First-principles data

Calculations on Ga8Se7S (space group P3m1) (-3.6% biaxial strain in the (0001) plane) with PBE+D3(BJ) yield a cell length a of 3.616 Å, a unit cell dimension c of 32.24 Å, a crystallographic density D_x of 5.197 g/cm³, an average nearest-neighbor distance of 2.423 Å, a distance from gallium to the closest atom in its first coordination shell of 2.350 Å and a distance from Ga to its farthest first-shell neighbor of 2.441 Å.
Calculations on AgCrSi2O6 (space group C2/c, No. 15) with PBE+U yield a cell length a of 9.829 Å, a b-axis length of 8.982 Å, a unit cell dimension c of 5.387 Å and a cell angle beta (conventional cell) of 107.2 deg.
Calculations on W2As3 (space group C2/m, No. 12) (-0.8% uniaxial strain along [100]) with PBE yield a cell length a of 13.38 Å, a b-axis length of 3.323 Å, a unit cell dimension c of 9.648 Å, a crystallographic density D_x of 11.12 g/cm³, an average nearest-neighbor distance of 2.540 Å and a distance from tungsten to the closest atom in its first coordination shell of 2.541 Å. Experimentally, W2As3 (C2/m) has a = 13.322, b = 3.277, c = 9.593 Å (295 K, powder XRD, on the paper's own axes).
With PBE, we obtain for TiHfCN (space group P4/mmm, No. 123) (+2.25% biaxial strain in the (001) plane) a cell length a of 3.208 Å, a unit cell dimension c of 4.454 Å, a crystallographic density D_x of 9.143 g/cm³, an average nearest-neighbor distance of 2.227 Å, a distance from titanium to the closest atom in its first coordination shell of 2.227 Å and a distance from Ti to its farthest first-shell neighbor of 2.268 Å.
Calculations on SnBi2S6 (space group R3, No. 146) (+2% biaxial strain in the (0001) plane) with PBE+D3(BJ) yield a cell length a of 6.562 Å, a unit cell dimension c of 18.79 Å, a crystallographic density D_x of 5.183 g/cm³, an average nearest-neighbor distance of 2.625 Å, a distance from sulfur to the closest atom in its first coordination shell of 2.548 Å and a distance from S to its farthest first-shell neighbor of 2.825 Å.
Calculations on MoVTe4 (space group P-6m2, No. 187) (-1.5% biaxial strain in the (0001) plane) with rev-vdW-DF2 yield a cell length a of 3.505 Å, a unit cell dimension c of 13.95 Å, a crystallographic density D_x of 7.354 g/cm³, an average nearest-neighbor distance of 2.707 Å, a distance from tellurium to the closest atom in its first coordination shell of 2.688 Å and a distance from Te to its farthest first-shell neighbor of 2.726 Å.
Calculations on a 2D sheet of tungsten ditelluride with LDA yield a cell length a of 3.471 Å, an average nearest-neighbor distance of 2.695 Å and a distance between the outermost atomic planes of 3.604 Å.
Calculations on NbW3S7Se (space group Cm, No. 8) (+1% uniaxial strain along [100]) with PBE+D3(BJ) yield a cell length a of 25.03 Å, a b-axis length of 3.207 Å, a unit cell dimension c of 5.557 Å, a crystallographic density D_x of 7.251 g/cm³, an average nearest-neighbor distance of 2.423 Å and a distance from tungsten to the closest atom in its first coordination shell of 2.406 Å.
Calculations on Ba2PbSnO6 (space group P4/mmm, No. 123) (+1% uniaxial strain along [110]) with r2SCAN yield a cell length a of 5.986 Å, a unit cell dimension c of 4.206 Å, a crystallographic density D_x of 7.676 g/cm³, an average nearest-neighbor distance of 2.256 Å, a distance from tin to the closest atom in its first coordination shell of 2.052 Å and a distance from Sn to its farthest first-shell neighbor of 2.103 Å.
Calculations on hafnium oxide (space group P42/nmc, No. 137) (+1% biaxial strain in the (001) plane) with PBE yield a cell length a of 3.625 Å, a unit cell dimension c of 5.209 Å, a crystallographic density D_x of 10.21 g/cm³, an average nearest-neighbor distance of 2.073 Å, a distance from oxygen to the closest atom in its first coordination shell of 2.073 Å and a distance from O to its farthest first-shell neighbor of 2.073 Å. Experiment gives unstrained HfO2 (phase not stated) a density of 10.108 g/cm³ (X-ray diffraction).
Calculations on Cd6S3Te2Se (space group P31m) with PBE yield a cell length a of 7.590 Å, a unit cell dimension c of 7.178 Å, a crystallographic density D_x of 5.123 g/cm³ and an average nearest-neighbor distance of 2.629 Å.
With LDA, we obtain for a sheet of SnGeSSe a cell length a of 3.904 Å, a b-axis length of 4.248 Å, an average nearest-neighbor distance of 2.521 Å, a distance between the outermost atomic planes of 2.636 Å, a distance from tin to the closest atom in its first coordination shell of 2.547 Å and a distance from Sn to its farthest first-shell neighbor of 2.772 Å.
Calculations on iron phosphorus trisulfide (space group C2/m, No. 12) (+1.2% biaxial strain in the (001) plane) with rev-vdW-DF2 (remark: not the ground state) yield a cell length a of 5.923 Å, a b-axis length of 10.43 Å, a unit cell dimension c of 6.505 Å, a crystallographic density D_x of 3.176 g/cm³, an average nearest-neighbor distance of 2.128 Å and a distance from sulfur to the closest atom in its first coordination shell of 2.041 Å. In experiments on FePS3 (monoclinic C2/m layered), a = 5.947, b = 10.3, c = 6.722 Å (diffraction, on the paper's own axes). In experiments on unstrained FePS3 (C2/m), the density is 3.1 g/cm³ (X-ray density, X-ray diffraction).
Calculations on CdSn2ZnO4 (space group Pmm2, No. 25) (at 6 GPa) with r2SCAN+D3(BJ) yield a cell length a of 5.362 Å, a b-axis length of 5.427 Å, a unit cell dimension c of 3.988 Å, a crystallographic density D_x of 6.856 g/cm³ and an average nearest-neighbor distance of 2.060 Å.
Calculations on PtNiGeSi (space group Pmn21) (+3% uniaxial strain along [010]) with LDA yield a cell length a of 3.412 Å, a b-axis length of 5.649 Å, a unit cell dimension c of 5.785 Å, a crystallographic density D_x of 10.56 g/cm³, an average nearest-neighbor distance of 2.382 Å and a distance from silicon to the closest atom in its first coordination shell of 2.335 Å.
Calculations on CoPtNi (space group P3m1, No. 156) with PBEsol yield a cell length a of 2.621 Å, a unit cell dimension c of 6.201 Å, a crystallographic density D_x of 14.08 g/cm³ and an average nearest-neighbor distance of 2.484 Å.
Calculations on Ga7P4Sb3 (space group Cm, No. 8) (-0.75% biaxial strain in the (001) plane) with PBE yield a cell length a of 13.52 Å, a b-axis length of 4.078 Å, a unit cell dimension c of 12.33 Å, a crystallographic density D_x of 4.800 g/cm³, an average nearest-neighbor distance of 2.439 Å and a distance from antimony to the closest atom in its first coordination shell of 2.602 Å.
With PBE, we obtain for Mn2SeTe (space group P-6m2, No. 187) (-0.5% biaxial strain in the (11-20) plane) a cell length a of 3.911 Å, a unit cell dimension c of 6.307 Å, a crystallographic density D_x of 6.262 g/cm³, an average nearest-neighbor distance of 2.719 Å, a distance from tellurium to the closest atom in its first coordination shell of 2.819 Å and a distance from Te to its farthest first-shell neighbor of 2.826 Å.
Calculations on YCd3 (space group Fm-3m, No. 225) (at 3 GPa) with r2SCAN yield a cell length a of 7.040 Å, a crystallographic density D_x of 8.111 g/cm³ and an average nearest-neighbor distance of 3.049 Å. Measurements on YCd3 (Fm-3m) at ambient pressure find a = 7.412 Å (diffraction).
Calculations on manganese tetraboride (space group Immm, No. 71) (spins ferromagnetic) with PBEsol yield a cell length a of 2.932 Å, a b-axis length of 4.589 Å, a unit cell dimension c of 5.347 Å, a crystallographic density D_x of 4.531 g/cm³ and an average nearest-neighbor distance of 1.773 Å. Measurements on MnB4 (C2/m) find a density of 4.45 g/cm³ (X-ray density).
Calculations on PZT 50/50 (space group P4mm, No. 99) (+2.4% biaxial strain in the (110) plane) with PBEsol yield a cell length a of 4.010 Å, a unit cell dimension c of 8.629 Å, a crystallographic density D_x of 7.780 g/cm³, an average nearest-neighbor distance of 2.066 Å, a distance from zirconium to the closest atom in its first coordination shell of 1.958 Å and a distance from Zr to its farthest first-shell neighbor of 2.068 Å.
With PBE, we obtain for In2GaAlO6 (space group R3, No. 146) (at 5 GPa) a cell length a of 5.222 Å, a unit cell dimension c of 13.58 Å, a crystallographic density D_x of 6.559 g/cm³, an average nearest-neighbor distance of 1.959 Å, a distance from gallium to the closest atom in its first coordination shell of 1.951 Å and a distance from Ga to its farthest first-shell neighbor of 2.098 Å.
Calculations on CoPdNiSi6 (space group Imm2, No. 44) (-1.6% uniaxial strain along [010]) with r2SCAN yield a cell length a of 3.851 Å, a b-axis length of 5.495 Å, a unit cell dimension c of 11.57 Å, a crystallographic density D_x of 5.325 g/cm³, an average nearest-neighbor distance of 2.324 Å and a distance from nickel to the closest atom in its first coordination shell of 2.333 Å.
With LDA, we obtain for Pt3Pd4NiSi8 (space group Pm, No. 6) (+1.5% uniaxial strain along [100]) a cell length a of 5.575 Å, a b-axis length of 3.459 Å, a unit cell dimension c of 11.82 Å, a crystallographic density D_x of 9.430 g/cm³, an average nearest-neighbor distance of 2.392 Å and a distance from platinum to the closest atom in its first coordination shell of 2.366 Å.
With PBEsol, we obtain for L12 TaCo3 (space group Pm-3m) a cell length a of 3.588 Å, a crystallographic density D_x of 12.87 g/cm³, an average nearest-neighbor distance of 2.537 Å, a distance from cobalt to the closest atom in its first coordination shell of 2.537 Å and a distance from Co to its farthest first-shell neighbor of 2.537 Å. Experiment gives it a = 3.61 Å (α cP4) and a density of 12.25 g/cm³ (α, Cu3Au type, X-ray density, metastable phase, X-ray diffraction).
With PBE, we obtain for BaSrHfNbO6 (space group F-43m, No. 216) a cell length a of 8.256 Å, a crystallographic density D_x of 6.991 g/cm³ and an average nearest-neighbor distance of 2.220 Å.
With LDA, we obtain for Zr2WTiSi4 (space group Pm, No. 6) a cell length a of 5.076 Å, a b-axis length of 3.705 Å, a unit cell dimension c of 6.572 Å, a crystallographic density D_x of 7.078 g/cm³, an average nearest-neighbor distance of 2.506 Å and a cell angle beta (conventional cell) of 92.02 deg.
Calculations on Cs2NaAuCl6 (space group I4/mmm, No. 139) (at 1.5 GPa) with PBE yield a cell length a of 7.186 Å, a unit cell dimension c of 11.46 Å, a crystallographic density D_x of 3.921 g/cm³, an average nearest-neighbor distance of 2.651 Å, a distance from cesium to the closest atom in its first coordination shell of 3.604 Å and a distance from Cs to its farthest first-shell neighbor of 3.835 Å.
With PBEsol, we obtain for rock-salt yttrium monosulfide a cell length a of 5.454 Å, a crystallographic density D_x of 4.954 g/cm³ and an average nearest-neighbor distance of 2.727 Å. Measurements on it find a = 5.466 Å and a density of 4.83 g/cm³.
With PBE, we obtain for Mn4ZnAl11 (space group P4mm, No. 99) a cell length a of 3.803 Å and a unit cell dimension c of 15.66 Å.
With PBE, we obtain for E-phase TiNiSi (at 9 GPa) a cell length a of 6.057 Å, a b-axis length of 3.608 Å, a unit cell dimension c of 6.934 Å, a crystallographic density D_x of 5.903 g/cm³, an average nearest-neighbor distance of 2.366 Å and a distance from titanium to the closest atom in its first coordination shell of 2.544 Å. Experimentally, TiNiSi (Pnma) has a = 6.139 Å (powder, Guinier X-ray diffraction, on the paper's own axes).
Calculations on NbV4Si3 (space group I4/mcm, No. 140) (+2.4% biaxial strain in the (001) plane) with r2SCAN yield a cell length a of 9.725 Å, a unit cell dimension c of 4.750 Å, a crystallographic density D_x of 5.631 g/cm³, an average nearest-neighbor distance of 2.487 Å, a distance from vanadium to the closest atom in its first coordination shell of 2.524 Å and a distance from V to its farthest first-shell neighbor of 3.173 Å.